DFT results

* α-hexaboron monoxide: HSE calculated E_gap 2.80 eV
* Ba2LaPt (P4/nmm, No. 129): r²SCAN calculated E_gap 0.00 eV
* K2CuBr3 (Pnma): HSE calculated E_gap 3.55 eV
* defect chalcopyrite mercury gallium sulfide: HSE calculated E_gap 2.66 eV; vs expt.: band gap 2.84 eV (defect chalcopyrite, 298 K)
* rucklidgeite (PbBi2Te4) (R-3m): HSE calculated E_gap 0.81 eV; vs expt.: band gap 0.23 eV (an indirect gap, at 17 K, by angle-resolved photoemission, on a single crystal)
* Ca5Ni2Sb (I4/mcm, No. 140): r²SCAN calculated E_gap 0.00 eV
* PbSnTe2 (R-3m, No. 166): HSE calculated E_gap 0.67 eV
* BSc5Se4 (R-3m, No. 166): r2SCAN+rVV10 calculated E_gap 0.00 eV